First-principles data

Bi2RuFeO6 [R3], (0001) in-plane biaxial strain of -1.6%
functional: DFT (PBE)
unit-cell edge length a: 5.574 angstrom
lattice parameter c: 14.20 angstrom
mass density: 8.747 g/cm³
⟨dNN⟩: 2.078 angstrom
distance from iron to the closest atom in its first coordination shell: 1.975 angstrom
maximum distance from Fe to its first-shell neighbors: 2.173 angstrom

In3Ga2AlAsN5 [P3m1], at p = 4 GPa
functional: DFT (PBEsol)
unit-cell edge length a: 3.411 angstrom
lattice parameter c: 34.62 angstrom
mass density: 6.242 g/cm³
⟨dNN⟩: 2.032 angstrom
distance from aluminum to the closest atom in its first coordination shell: 1.828 angstrom
maximum distance from Al to its first-shell neighbors: 2.031 angstrom

ZrTi2N3 [C2/m], (010) in-plane biaxial strain of -2.4%
functional: r2SCAN meta-GGA
unit-cell edge length a: 13.19 angstrom
unit-cell edge length b: 3.143 angstrom
lattice parameter c: 6.032 angstrom
mass density: 6.255 g/cm³
⟨dNN⟩: 2.095 angstrom
distance from nitrogen to the closest atom in its first coordination shell: 2.077 angstrom

LaTi3Si4 [Pm], (010) in-plane biaxial strain of -2.4%
functional: r2SCAN meta-GGA
unit-cell edge length a: 5.077 angstrom
unit-cell edge length b: 3.762 angstrom
lattice parameter c: 7.235 angstrom
mass density: 4.748 g/cm³
⟨dNN⟩: 2.535 angstrom
distance from silicon to the closest atom in its first coordination shell: 2.410 angstrom

TaW2MoS8 [Pmm2]
functional: r2SCAN+D3(BJ)
unit-cell edge length a: 3.211 angstrom
unit-cell edge length b: 12.25 angstrom
lattice parameter c: 5.568 angstrom
mass density: 6.831 g/cm³
⟨dNN⟩: 2.410 angstrom
distance from tantalum to the closest atom in its first coordination shell: 2.432 angstrom

Nb6WC2N5 [P3m1]
functional: DFT (PBEsol)
unit-cell edge length a: 2.946 angstrom
lattice parameter c: 19.95 angstrom
mass density: 9.246 g/cm³
⟨dNN⟩: 2.196 angstrom
distance from niobium to the closest atom in its first coordination shell: 2.190 angstrom
maximum distance from Nb to its first-shell neighbors: 2.300 angstrom

L12 Fe3Pd
functional: DFT (PBE)
unit-cell edge length a: 3.727 angstrom
mass density: 8.784 g/cm³
⟨dNN⟩: 2.636 angstrom
experiment: a = 3.818 Å (diffraction)

IrCS4 [P21/c], +0.75% uniaxial strain along [100]
functional: DFT (PBEsol)
unit-cell edge length a: 6.989 angstrom
unit-cell edge length b: 5.666 angstrom
lattice parameter c: 5.701 angstrom
mass density: 5.212 g/cm³
⟨dNN⟩: 1.895 angstrom
distance from carbon to the closest atom in its first coordination shell: 1.574 angstrom

ordered W0.5Mo0.5Te2 [Pmn21]
functional: PBE+D3(BJ)
unit-cell edge length a: 3.484 angstrom
unit-cell edge length b: 6.295 angstrom
lattice parameter c: 13.39 angstrom
mass density: 8.934 g/cm³
⟨dNN⟩: 2.737 angstrom
distance from molybdenum to the closest atom in its first coordination shell: 2.713 angstrom

Mg5Cd3S8 [P-4]
functional: DFT (PBEsol)
unit-cell edge length a: 5.710 angstrom
lattice parameter c: 11.44 angstrom
mass density: 3.183 g/cm³
⟨dNN⟩: 2.458 angstrom

Ta2WMoS8 [Pmm2], [100] axis strained uniaxially by +1.6%
functional: PBE+D3(BJ)
unit-cell edge length a: 3.284 angstrom
unit-cell edge length b: 11.95 angstrom
lattice parameter c: 5.585 angstrom
mass density: 6.805 g/cm³
⟨dNN⟩: 2.423 angstrom
distance from tantalum to the closest atom in its first coordination shell: 2.449 angstrom

ordered TiSi0.75Ge0.25 [P2/m], [001] axis strained uniaxially by -0.8%
functional: DFT (PBEsol)
unit-cell edge length a: 4.300 angstrom
unit-cell edge length b: 3.629 angstrom
lattice parameter c: 7.480 angstrom
mass density: 4.967 g/cm³
⟨dNN⟩: 2.594 angstrom
distance from germanium to the closest atom in its first coordination shell: 2.639 angstrom

ordered InP0.75As0.25 [Amm2]
functional: DFT (PBEsol)
unit-cell edge length a: 4.196 angstrom
unit-cell edge length b: 8.390 angstrom
lattice parameter c: 11.85 angstrom
mass density: 4.992 g/cm³
⟨dNN⟩: 2.556 angstrom
distance from arsenic to the closest atom in its first coordination shell: 2.603 angstrom

Pt2Ni2GeSi3 [Pm], +2% biaxial strain in the (010) plane
functional: DFT (PBE)
unit-cell edge length a: 5.525 angstrom
unit-cell edge length b: 3.447 angstrom
lattice parameter c: 6.059 angstrom
mass density: 9.562 g/cm³
⟨dNN⟩: 2.364 angstrom
distance from silicon to the closest atom in its first coordination shell: 2.291 angstrom

BaFCl [F-43m], at p = 8 GPa
functional: DFT-LDA
unit-cell edge length a: 6.458 angstrom
mass density: 4.728 g/cm³
⟨dNN⟩: 2.797 angstrom
distance from barium to the closest atom in its first coordination shell: 2.797 angstrom
maximum distance from Ba to its first-shell neighbors: 2.797 angstrom
relative volume change: -11.99 %
experiment: BaFCl (tetragonal, P4/nmm) at ambient pressure: density = 4.51 g/cm³ (291 K)

Tl9Sb2AsS9 [P3m1]
functional: DFT (PBE)
unit-cell edge length a: 9.831 angstrom
lattice parameter c: 7.551 angstrom
mass density: 6.428 g/cm³
⟨dNN⟩: 2.683 angstrom
distance from arsenic to the closest atom in its first coordination shell: 2.288 angstrom
maximum distance from As to its first-shell neighbors: 2.288 angstrom

InTaSb2O [C2/m], at p = 12 GPa
functional: DFT (PBEsol)
unit-cell edge length a: 7.587 angstrom
unit-cell edge length b: 10.46 angstrom
lattice parameter c: 6.505 angstrom
mass density: 8.846 g/cm³
⟨dNN⟩: 2.397 angstrom
mean distance between the Sb site and its first-shell neighbors: 2.739 angstrom

In2GaAl3N6 [Cm], [010] axis strained uniaxially by +1.6%
functional: DFT (PBEsol)
unit-cell edge length a: 11.88 angstrom
unit-cell edge length b: 3.301 angstrom
lattice parameter c: 7.766 angstrom
mass density: 5.243 g/cm³
⟨dNN⟩: 1.944 angstrom
distance from indium to the closest atom in its first coordination shell: 2.088 angstrom

InGa3AlSb5 [Imm2]
functional: DFT (PBE)
unit-cell edge length a: 4.460 angstrom
unit-cell edge length b: 4.461 angstrom
lattice parameter c: 31.48 angstrom
mass density: 5.089 g/cm³
⟨dNN⟩: 2.716 angstrom

CaPbHfTiO6 [Pm], at p = 6 GPa
functional: r2SCAN meta-GGA
unit-cell edge length a: 3.946 angstrom
unit-cell edge length b: 3.931 angstrom
lattice parameter c: 8.053 angstrom
mass density: 7.571 g/cm³
⟨dNN⟩: 2.027 angstrom

RuVO4 [P21/c], +2% biaxial strain in the (001) plane
functional: DFT (PBEsol)
unit-cell edge length a: 4.880 angstrom
unit-cell edge length b: 4.864 angstrom
lattice parameter c: 4.694 angstrom
mass density: 6.438 g/cm³
⟨dNN⟩: 1.939 angstrom
distance from ruthenium to the closest atom in its first coordination shell: 1.982 angstrom

Sc2VN3 [P-3m1], [11-20] axis strained uniaxially by +2.4%
functional: DFT-LDA
unit-cell edge length a: 3.036 angstrom
lattice parameter c: 7.396 angstrom
mass density: 5.072 g/cm³
⟨dNN⟩: 2.115 angstrom
distance from nitrogen to the closest atom in its first coordination shell: 2.060 angstrom
maximum distance from N to its first-shell neighbors: 2.198 angstrom

SrVBO4 [Ccc2]
functional: PBE+U
unit-cell edge length a: 8.841 angstrom
unit-cell edge length b: 16.24 angstrom
lattice parameter c: 6.175 angstrom

Pb2NbTiO6 [P4/mmm]
functional: DFT (PBE)
unit-cell edge length a: 4.030 angstrom
lattice parameter c: 8.059 angstrom
mass density: 8.263 g/cm³
⟨dNN⟩: 2.156 angstrom

SnCO4 [I-4], (001) in-plane biaxial strain of -2.4%
functional: DFT (PBE)
unit-cell edge length a: 4.726 angstrom
lattice parameter c: 6.969 angstrom
mass density: 4.155 g/cm³
⟨dNN⟩: 1.502 angstrom
distance from tin to the closest atom in its first coordination shell: 1.997 angstrom
maximum distance from Sn to its first-shell neighbors: 1.997 angstrom

Pb3GeSn2 [Imm2], +1.5% biaxial strain in the (010) plane
functional: r2SCAN meta-GGA
unit-cell edge length a: 4.756 angstrom
unit-cell edge length b: 13.88 angstrom
lattice parameter c: 6.735 angstrom
mass density: 6.961 g/cm³
⟨dNN⟩: 2.828 angstrom
distance from tin to the closest atom in its first coordination shell: 2.937 angstrom

KNaGeAs2 [Ima2]
functional: DFT (PBE)
unit-cell edge length a: 6.650 angstrom
unit-cell edge length b: 6.800 angstrom
lattice parameter c: 12.94 angstrom
mass density: 3.230 g/cm³
⟨dNN⟩: 2.795 angstrom
distance from arsenic to the closest atom in its first coordination shell: 2.484 angstrom

Ba2Mn2Sb2O [P63/mmc], (0001) in-plane biaxial strain of -1%
functional: DFT (PBEsol)
unit-cell edge length a: 4.599 angstrom
lattice parameter c: 19.82 angstrom
mass density: 5.894 g/cm³
⟨dNN⟩: 2.514 angstrom
distance from barium to the closest atom in its first coordination shell: 2.655 angstrom
maximum distance from Ba to its first-shell neighbors: 3.486 angstrom
experiment: unstrained Ba2Mn2Sb2O (P63/mmc): a = 4.71, c = 20.04 Å

NiAgIn4 [I422], (001) in-plane biaxial strain of -0.5%
functional: DFT (PBE)
unit-cell edge length a: 6.757 angstrom
lattice parameter c: 5.510 angstrom
mass density: 8.263 g/cm³
⟨dNN⟩: 2.842 angstrom
distance from indium to the closest atom in its first coordination shell: 2.886 angstrom
maximum distance from In to its first-shell neighbors: 3.587 angstrom

HfTaS3Se [P3m1]
functional: PBE+D3(BJ)
unit-cell edge length a: 3.494 angstrom
lattice parameter c: 11.70 angstrom
mass density: 7.176 g/cm³
⟨dNN⟩: 2.523 angstrom
distance from hafnium to the closest atom in its first coordination shell: 2.518 angstrom
maximum distance from Hf to its first-shell neighbors: 2.522 angstrom

ScIn2P2As [P-6m2]
functional: PBE+D3(BJ)
unit-cell edge length a: 4.429 angstrom
lattice parameter c: 9.526 angstrom
mass density: 4.222 g/cm³
⟨dNN⟩: 2.557 angstrom
distance from phosphorus to the closest atom in its first coordination shell: 2.557 angstrom
maximum distance from P to its first-shell neighbors: 2.816 angstrom

Ti3CN2 [P-3m1]
functional: DFT (PBEsol)
unit-cell edge length a: 2.994 angstrom
lattice parameter c: 14.69 angstrom
mass density: 5.348 g/cm³
⟨dNN⟩: 2.113 angstrom